{"formula": "sulvanite Cu3VS4", "sg": "P-43m", "xc": "r²SCAN, harmonic", "highest Γ-point phonon frequency including LO-TO splitting [cm^-1]": 460}
{"formula": "NiNb2O6", "sg": "Pbcn", "xc": "vdW-DF3-opt2", "formation energy per atom [eV atom⁻¹]": -2.4}
{"formula": "beta-O2Pb", "xc": "HSE06+D3", "calculated band-gap energy [eV]": 0.3, "experiment": "optical gap = 1.7 eV (β)"}
{"formula": "mixed-valence perovskite AuBr3Cs", "xc": "SCAN", "V/N [Å³ per atom]": 34}
{"formula": "monoclinic F6GdK3", "sg": "P2_1/c, #14", "xc": "r2SCAN", "total magnetic moment per atom [μB/atom]": 0.7}
{"formula": "rock-salt OSr", "xc": "r2SCAN", "bulk modulus B_0 [GPa]": 94, "experiment": "bulk modulus = 88 GPa (ultrasonic pulse-echo)"}
{"formula": "IrAs3", "sg": "Im-3", "xc": "RPBE", "V/N [Å³ per atom]": 20, "experiment": "volume = 18.97 Å³/atom (diffraction)"}
{"formula": "spinel CuRh2S4", "xc": "vdW-DF3-opt2", "formation energy per atom [eV atom⁻¹]": -0.5}
{"formula": "monoclinic GeK4P4S12", "sg": "C2/c, #15", "xc": "r²SCAN0", "calculated minimum direct band gap [eV]": 4.36}
{"formula": "tetragonal BH4Na", "sg": "P4_2/nmc, #137", "xc": "vdW-DF3-opt2", "V/N [Å³ per atom]": 9}
{"formula": "L12 Fe3Pt", "xc": "HSEsol", "formation energy per atom [eV atom⁻¹]": -0.2}
{"formula": "antifluorite Na2Se", "xc": "PBE+D3", "cell parameter a [Å]": 6.707, "experiment": "a = 6.823 Å (antifluorite)"}
{"formula": "hardystonite (Ca2O7Si2Zn)", "xc": "r²SCANh", "V/N [Å³ per atom]": 13, "experiment": "volume = 12.80 Å³/atom (diffraction)"}
{"formula": "tetragonal CeCoIn5", "sg": "P4/mmm, #123", "xc": "B3LYP", "local spin moment on Ce [Bohr magnetons]": 1.05, "local spin moment on Co [Bohr magnetons]": 1.82}
{"formula": "chalcopyrite CuGaTe2", "case": "geometry optimized at the r²SCAN+rVV10 level", "xc": "mTASK", "calculated minimum direct band gap [eV]": 1.17, "experiment": "band gap = 1.23 eV (chalcopyrite)"}
{"formula": "cubic La3S4", "sg": "I-43d, #220", "xc": "r²SCAN, Reuss's bound at 300 K", "bulk modulus B_0 [GPa]": 73, "experiment": "bulk modulus = 74 GPa"}
{"formula": "orthorhombic ClOTi", "sg": "Pmmn, #59", "xc": "PBE", "total magnetic moment per atom [μB/atom]": 0.0}
{"formula": "tetragonal OPb", "sg": "P4/nmm, #129", "xc": "revPBE", "remark": "it relaxed far from the starting structure", "formation energy per atom [eV atom⁻¹]": -1.0, "experiment": "formation enthalpy = -219 kJ/mol, or -1.13 eV/atom (litharge, 298 K)"}
{"formula": "cubic B6Ca", "sg": "Pm-3m, #221", "xc": "r²SCAN+D3", "formation energy per atom [eV atom⁻¹]": -0.5, "experiment": "formation enthalpy = -28.6 kcal/mol (298 K)"}
{"formula": "cubic InP", "sg": "F-43m, #216", "xc": "r²SCAN0", "highest Γ-point phonon frequency including LO-TO splitting [cm^-1]": 354, "LO phonon frequency at Γ [cm^-1]": 354, "experiment": "zone-centre LO phonon = 345 cm⁻¹ (zincblende)"}
{"formula": "hexagonal Lu5Sn3", "sg": "P6_3/mcm, #193", "xc": "r²SCAN+D4", "formation energy per atom [eV atom⁻¹]": -0.8}
{"formula": "half-Heusler HfNiSn", "sg": "F-43m, #216", "xc": "BEEF-vdW", "bulk modulus B_0 [GPa]": 123}
{"formula": "monoclinic B3KO5", "sg": "P2_1/c, #14", "xc": "revPBE", "formation energy per atom [eV atom⁻¹]": -2.3, "experiment": "K2B6O10 (phase not stated): formation enthalpy = -1107.4 kcal/mol (polycrystal, 298 K, solution calorimetry)"}
{"formula": "tetragonal EuGeLi2S4", "sg": "I-42m, #121", "xc": "LDA", "remark": "in its own antiferromagnetic order", "total magnetic moment per atom [μB/atom]": 0.0}
{"formula": "rock-salt ClLi", "xc": "MS2", "ω_TO(Γ) [cm^-1]": 201, "experiment": "zone-centre TO phonon = 191 cm⁻¹ (infrared reflectivity oscillator fit)"}
{"formula": "orthorhombic S3SnZr", "sg": "Pnma, #62", "xc": "HSEsol", "cell parameter a [Å]": 9.245, "length of lattice vector b [Å]": 3.697, "unit-cell parameter c [Å]": 13.807, "experiment": "a = 9.188, b = 3.717, c = 13.839 Å (diffraction, on the paper's own axes)"}
{"formula": "monoclinic B3Cd4O10Y", "sg": "Cm, #8", "xc": "r²SCANh", "formation energy per atom [eV atom⁻¹]": -2.3}
{"formula": "orthorhombic Cl2Yb", "sg": "Pbca, #61", "xc": "revPBE", "V/N [Å³ per atom]": 27, "experiment": "volume = 25.61 Å³/atom (diffraction)"}
{"formula": "paraelectric ISSb", "sg": "Pnma, #62", "xc": "vdW-DF-cx", "cell parameter a [Å]": 8.437, "length of lattice vector b [Å]": 4.056, "unit-cell parameter c [Å]": 10.113, "experiment": "a = 8.533, b = 4.104, c = 10.142 Å (powder, 300 K, synchrotron XRD, on the paper's own axes)"}
{"formula": "orthorhombic Al2Fe3Si4", "sg": "Cmcm, #63", "xc": "r2SCAN", "V/N [Å³ per atom]": 12, "experiment": "volume = 12.81 Å³/atom (293 K, diffraction)"}
{"formula": "monoclinic AsSe2Tl", "sg": "P2_1/c, #14", "xc": "optB86b-vdW", "V/N [Å³ per atom]": 27, "experiment": "volume = 27.29 Å³/atom (293 K, diffraction)"}
{"formula": "rock-salt HfN", "sg": "Fm-3m", "xc": "PBEsol", "formation energy per atom [eV atom⁻¹]": -1.9, "experiment": "formation enthalpy = -374 kJ/mol (298 K)"}